r2SCAN gives BC$_{3}$Ru$_{2}$ (No. 42) a formation enthalpy of 0.36 eV per atom.
revTPSS gives rosiaite-type NiSb2O6 (P-31m) (at 6 GPa) a highest spin moment of any atom of 1.665 μ_B. When NiSb2O6 (P42/mnm) at ambient pressure is measured, the ordered moment is 1.6 μB (for Ni, 1.5 K, neutron powder diffraction).
HSE06 predicts that ordered MoZrS$_{2.5}$Te$_{1.5}$ (No. 156) (at the lattice parameters of Mo$_{2}$W$_{2}$S$_{5}$Te$_{3}$) has a net spin moment of 0.07 Bohr magnetons per atom.
HSE06 predicts that Mn3Se4 (P63/m) (spins ferromagnetic) has a calculated VBM–CBM gap of 0.00 eV.
PBEsol predicts that CFe$_{3}$N$_{5}$Ti$_{3}$ (No. 156) (at the lattice parameters of Ti$_{3}$Al$_{3}$CN$_{5}$) has a near-Fermi-level density of states (DOS, window half-width ≈ 0.4 eV) of 0.642 states/eV per atom, a spin polarisation near the Fermi level of -38.86 % and a highest spin moment of any atom of 1.151 μ_B.
rVV10 gives C$_{26}$H$_{12}$Se$_{8}$ (No. 2) a bulk modulus of 15 GPa.
r2SCAN predicts that Y6CP2S3 (C2/m) (+4.5% shear strain between [100] and [010]) has an average nearest-neighbor distance of 2.665 Å, a d$_{min}$(S–first shell) of 2.758 Å and a distance from S to its farthest first-shell neighbor of 2.985 Å.
PET-OMat-S (machine-learned potential) gives BiIn$_{3}$Ni$_{2}$ (No. 42) (remark: without LO-TO splitting) a highest Γ-point phonon frequency of 169 cm⁻¹.
r2SCAN gives ordered Hf$_{0.25}$Zr$_{0.75}$CoPtIn (No. 215) (++−− spin pattern) a net spin moment of 0.00 Bohr magnetons per atom.
GW (G0W0 from r2SCAN) predicts that Rb2TeO2F4 (I4/m) (-2.25% uniaxial strain along [100]) has a strong-absorption onset (α = 10 μm⁻¹) of 8.416 eV, a reflectance at 589 nm of 3.177 %, an optical constant n at 589 nm of 1.434, an optical extinction coefficient at a wavelength of 589 nm of 0.000, an optical constant n at 193 nm of 1.514 and an optical extinction coefficient at a wavelength of 193 nm of 0.000.
r2SCAN predicts that Cl$_{2}$F$_{2}$KV (No. 123) has a ρ of 2.707 g cm⁻³, an average nearest-neighbor distance of 2.299 Å, a lattice parameter a of 3.872 Å, a length of lattice vector c of 8.138 Å and a ⟨d⟩ from the V site to its 4 NNs of 1.936 Å.
BEEF-vdW gives ordered Ge$_{0.5}$Si$_{0.5}$O$_{2}$ (No. 109) (under biaxial strain of -3% in the (001) plane) a total energy per atom referenced to zero strain of 21.73 meV per atom and a mean in-plane stress σ$_{∥}$ (positive = tensile) of -13.56 GPa.
PBEsol gives Fe$_{2}$Ni$_{3}$Pd$_{2}$ (No. 12) (under biaxial strain of +0.8% in the (001) plane) a net spin moment of 1.18 Bohr magnetons per atom.
PBEsol predicts that alpha-cadmium phosphide (No. 137) has a ρ of 5.704 g cm⁻³, an average nearest-neighbor distance of 2.538 Å, a lattice parameter a of 8.718 Å, a length of lattice vector c of 12.23 Å and an average distance from the Cd site to its first coordination shell of 2.605 Å. In experiments on Cd3P2 (P42/nmc), the density is 5.6 g/cm³ (tetragonal Zn3P2 type, X-ray) and a = 8.76, c = 12.3 Å (Zn3P2 type).
r2SCAN gives BiInPd$_{4}$Sb$_{2}$ (No. 9) a near-Fermi-level density of states (DOS, window half-width ≈ 0.4 eV) of 0.432 states/eV per atom and a configurational energy (Imm2 ordering taken as zero) of -11.30 meV per atom.
vdW-DF-C09 predicts that Bi$_{2}$N$_{2}$O$_{2}$Si (No. 164) (at the lattice parameters of Bi$_{2}$CN$_{2}$O$_{2}$) has a harmonic average of the effective mass of holes over crystal directions of 0.945 m_0.
r2SCAN gives ordered Mg$_{0.25}$Cd$_{0.75}$S$_{0.75}$Se$_{0.25}$ (No. 47) (under biaxial strain of -0.75% in the (100) plane) a calculated minimum vertical band gap of 0.541 eV.
PET-OMat-S (machine-learned potential) predicts that NaGeBiTe3 (P3m1) (+1% uniaxial strain along [0001]) has an atomic volume of 31.9 Å³/atom.
optB86b-vdW predicts that barium magnesium tungstate (Ba$_{2}$MgWO$_{6}$) (No. 123) (67% unlike-species pairs, P4/mmm ordering) (remark: doubtful: it includes the strain energy of another functional's geometry) has a configurational energy (Fm$\bar{3}$m ordering taken as zero) of 96.21 meV per atom.
r2SCAN predicts that BaSbO3 (C2/m) (remark: doubtful) has a harmonic average of the effective mass of holes over crystal directions of 0.604 m_0.
optB88-vdW predicts that La4Ru3Cu (Pmm2) has a near-Fermi-level density of states (DOS, window half-width ≈ 0.2 eV) of 0.539 states/eV per atom.
PBEsol gives Hf$_{2}$O$_{8}$SiTi (No. 35) a formation enthalpy of -3.22 eV per atom.
PET-OMat-S (machine-learned potential) gives Ni3PdInBi (P-6m2) (remark: without LO-TO splitting) a highest Γ-point phonon frequency of 198 cm⁻¹.
HSE06 gives GdO$_{4}$Y (No. 12) (64% unlike-species pairs, C2/m ordering) a highest spin moment of any atom of 6.842 μ_B.
r2SCAN+D3(BJ)-ATM predicts that ordered Hf$_{0.8}$Zr$_{0.2}$S$_{0.2}$Se$_{1.8}$ (No. 156) has a formation enthalpy of -1.59 eV per atom.
PBEsol predicts that ordered Ga$_{0.75}$Al$_{0.25}$P$_{0.25}$Sb$_{0.75}$ (No. 160) has an atomic volume of 26.6 Å³/atom.
PET-OMat-S (machine-learned potential) predicts that GeLiPdSc (No. 216) has an atomic volume of 15.6 Å³/atom.
PET-OMAD-S (machine-learned potential) predicts that C$_{3}$PbTi$_{4}$ (No. 194) has a formation enthalpy of -0.81 eV per atom.
HSE06 gives Co$_{2}$Fe$_{3}$Mn$_{2}$ (No. 8) (applied [010]–[001] shear of +1.8%) a near-Fermi-level density of states (DOS, window half-width ≈ 0.2 eV) of 0.274 states/eV per atom, a spin polarisation near the Fermi level of -31.19 % and a highest spin moment of any atom of 3.579 μ_B.
N12 predicts that GeNiO$_{3}$ (No. 155) (88% unlike-species pairs, R32 ordering) (remark: not the ground state) has a highest spin moment of any atom of 1.505 μ_B.
RPA@r2SCAN gives HfPtS$_{3}$Te (No. 156) a formation enthalpy of -1.07 eV per atom.
PBEsol predicts that CoTi$_{2}$ (No. 139) (+1.2% uniaxial strain parallel to [110]) has a near-Fermi-level density of states (DOS, window half-width ≈ 0.2 eV) of 0.894 states/eV per atom, a ⟨v$_{F}$⟩ of 2.755 10⁵ m/s, a spin polarisation near the Fermi level of 4.93 %, a highest spin moment of any atom of 0.319 μ_B, a total energy per atom referenced to zero strain of 1.041 meV per atom and an applied uniaxial stress (σ > 0 for tension) of 2.033 GPa.